DFT results

Within r2SCAN meta-GGA, Ga2B5N6P (space group R3m, no. 160) is found to have a lattice constant a of 2.851 Å, a lattice constant c of 49.36 Å, a density of 4.423 g/cm³, a mean distance to the nearest neighbour of 1.634 Å, a shortest distance from B to its first shell of neighbours of 1.506 Å and a longest distance from B to its first shell of neighbours of 1.727 Å.

C2F3N (space group Cmc21) (at 3 GPa) was studied in HSE06+D3, where its lattice constant a equals 6.487 Å, its lattice constant b equals 5.506 Å, its lattice constant c equals 8.140 Å, its density equals 2.171 g/cm³ and its mean distance to the nearest neighbour equals 1.269 Å.

V2CuGa (space group Ama2, no. 40) was studied in r2SCAN meta-GGA, where its lattice constant a equals 4.474 Å, its lattice constant b equals 6.831 Å, its lattice constant c equals 6.942 Å, its density equals 7.362 g/cm³ and its mean distance to the nearest neighbour equals 2.390 Å.

Within r2SCAN meta-GGA, Y4Au4SiGe3 (space group Cm, no. 8) (biaxially strained by +2.4% in the (010) plane) is found to have a lattice constant a of 17.22 Å, a lattice constant b of 4.298 Å, a lattice constant c of 7.780 Å, a density of 8.980 g/cm³, a mean distance to the nearest neighbour of 2.715 Å and a shortest distance from Si to its first shell of neighbours of 2.511 Å.

Hf3ZrP4 (space group P3m1, no. 156) was studied in r2SCAN meta-GGA, where its lattice constant a equals 3.672 Å, its lattice constant c equals 12.39 Å, its density equals 8.613 g/cm³ and its mean distance to the nearest neighbour equals 2.589 Å.

Co6Sn5Al (space group Cmmm) (+1.2% biaxial strain in the (010) plane) was studied in r2SCAN meta-GGA, where its lattice constant a equals 4.405 Å, its lattice constant b equals 12.91 Å, its lattice constant c equals 6.224 Å, its density equals 9.139 g/cm³, its mean distance to the nearest neighbour equals 2.616 Å and its shortest distance from Co to its first shell of neighbours equals 2.591 Å.

Within r2SCAN+rVV10, Mo3WO12 (space group Cm) (+2% biaxial strain in the (001) plane) is found to have a lattice constant a of 7.886 Å, a lattice constant b of 7.554 Å, a lattice constant c of 7.054 Å, a density of 5.534 g/cm³, a mean distance to the nearest neighbour of 1.772 Å and a shortest distance from Mo to its first shell of neighbours of 1.673 Å.

W2CoNi2Si4 (space group P3m1, no. 156) was studied in r2SCAN meta-GGA, where its lattice constant a equals 3.716 Å, its lattice constant c equals 10.45 Å, its density equals 8.725 g/cm³ and its mean distance to the nearest neighbour equals 2.335 Å.

C12H14Cl2N2O8 (space group P-1, no. 2) was studied in HSE06+D3, where its lattice constant a equals 6.073 Å, its lattice constant b equals 6.680 Å, its lattice constant c equals 9.755 Å, its density equals 1.669 g/cm³, its mean distance to the nearest neighbour equals 1.188 Å and its shortest distance from H to its first shell of neighbours equals 1.080 Å. Experiment gives it a = 6.069, b = 6.726, c = 9.8 Å (single crystal, 120 K, single-crystal X-ray diffraction, on the paper's own axes).

Within HSE06 hybrid DFT, Ga2Al2BAs5 (space group Cm, no. 8) (Cm site ordering, fraction of unlike pairs = 53%) is found to have a lattice constant a of 3.865 Å, a lattice constant b of 6.724 Å, a lattice constant c of 8.755 Å, a density of 4.629 g/cm³ and a mean distance to the nearest neighbour of 2.307 Å.

Within r2SCAN meta-GGA, CaCu6As2 (space group P4/mmm, no. 123) is found to have a lattice constant a of 4.022 Å, a lattice constant c of 8.492 Å, a density of 6.904 g/cm³, a mean distance to the nearest neighbour of 2.509 Å, a shortest distance from As to its first shell of neighbours of 2.400 Å and a longest distance from As to its first shell of neighbours of 2.400 Å.

Within HSE06+D3, LiO2Br (space group P42/ncm, no. 138) (biaxially strained by -1.2% in the (001) plane) is found to have a lattice constant a of 4.780 Å, a lattice constant c of 9.975 Å, a density of 3.464 g/cm³, a mean distance to the nearest neighbour of 1.789 Å, a shortest distance from Li to its first shell of neighbours of 1.967 Å and a longest distance from Li to its first shell of neighbours of 1.967 Å.